Calculated properties

At the PET-MAD-S 1.6 (machine-learned potential) level, monoclinic InAl2NAs2 (Cm) shows a ΔEf of -0.5 eV atom⁻¹. At the PET-OMat-S (machine-learned potential) level, a (100) slab of tetragonal Cs2MnF2Cl4 (I4/mmm) (3.4 Å thick film) shows a specific surface energy of 0.1 J/m². At the PBEsol level, monoclinic BaGe3Se4 (Pm) shows a volume per atom of 25 Å^3/atom. According to r2SCAN, monoclinic CuSbS3 (C2/m) has a volume per atom of 25 Å^3/atom. According to vdW-DF-cx, a Ge-on-Zn substitution in ilmenite-type zinc metastannate (site fraction 1/8) (remark: doubtful) has a calculated max. energy gap near EF of 0.995 eV. When undoped ZnSnO3 (R-3) is measured, the band gap is 3.7 eV (powder, optical absorption). At the HISS level, the (110) surface of ScW (P4/nmm) (9.1 Å film) shows a calculated energy band gap of 0.0 eV. At the SevenNet-l3i5 (machine-learned potential) level, the (100) surface of Ta6WMo (I4/mmm) (9.1 Å film) shows a specific surface energy of 2.0 J/m². At the r2SCAN level, a (100) slab of tetragonal MgTiZn (P4/nmm) (7.9 Å thick film) shows a work function φ of 3.5 eV. At the HSE06 level, Nb4AgAu11 (Amm2) (middle pair) shows a N(E) within ~0.4 eV of EF of 0.456 states/eV per atom. At the r2SCAN level, a (101) slab of tetragonal Lu2BiO2 (I4/mmm) (7.2 Å thick film) (remark: doubtful) shows a work function φ of 2.9 eV. At the SOGGA level, a neutral Mg antisite on the Cu site (6-fold site) in cubic MgCu5 (F-43m) (copper-rich, 48 atoms/cell) (remark: doubtful: it includes the strain energy of another functional's geometry) shows an E_f of 0.3 eV. According to SevenNet-l3i5 (machine-learned potential), the (100) surface of Ir2CuO6 (P42/mnm) (8.9 Å film) has a specific surface energy of 1.2 J/m². According to r2SCAN, Sr2IrGe (Amm2) has a ΔEf of -0.5 eV atom⁻¹. According to optB88-vdW, a neutral Pt vacancy defect (site 4 of 4) in tetragonal Ti2Pt9In (P4/mmm) (24-atom cell, chemical potentials of the pure elements) (remark: doubtful: it includes the strain energy of another functional's geometry) has an E_f of 1.2 eV. At the LDA level, Zr5Sn3C (P63/mcm) shows a N(E) within ~0.4 eV of EF of 0.570 states/eV per atom. At the DD-r2SCANH level, a S-on-O substitution (6-fold site) in monoclinic lithium orthoantimonate (P2/c) (x_S = 4.17%) shows a calculated max. energy gap near EF of 5.121 eV and a calculated electronic gap between occupied and empty levels of 5.121 eV. According to r2SCAN, TaNbP2 (C2) has an a-axis lattice constant of 4.709 Å, a unit cell dimension b of 11.43 Å, a c of 7.443 Å and a β (conventional cell) of 108.4 deg. According to PBEsol, rhombohedral Hf2Zr2MoC5 (R3m) has a N(E) within ~0.4 eV of EF of 0.243 states/eV per atom. According to MACE-MPA-0 (machine-learned potential), La4AlIn3O4 (I4mm) has an incompressibility of 51 GPa. At the MS0 level, a neutral Ag vacancy in Pd4Ag (R-3m) (35-atom cell) shows a N(E) within ~0.4 eV of EF of 1.376 states/eV per atom. At the HSE12s level, a 2D form of hexagonal YFBr2 (P63/mmc) (1 ML) shows an IP of 8.5 eV. At the HSE06 level, a neutral Ge vacancy (next to 2 Ge and 2 Sn) in SnGe (Cm) (36-atom cell) shows a N(E) within ~0.4 eV of EF of 0.192 states/eV per atom. According to vdW-DF2, an Au-on-Ag substitution (site 1 of 2) in tetragonal TiAg3Zn12 (P4/mmm) (site fraction 1/6) (remark: doubtful: it includes the strain energy of another functional's geometry) has a substitutional energy of -0.3 eV. According to HSE06, a neutral In vacancy defect (9-fold site) in hexagonal Ni3AuIn2 (P-6m2) (36 atoms per supercell) has a N(E) within ~0.4 eV of EF of 0.449 states/eV per atom.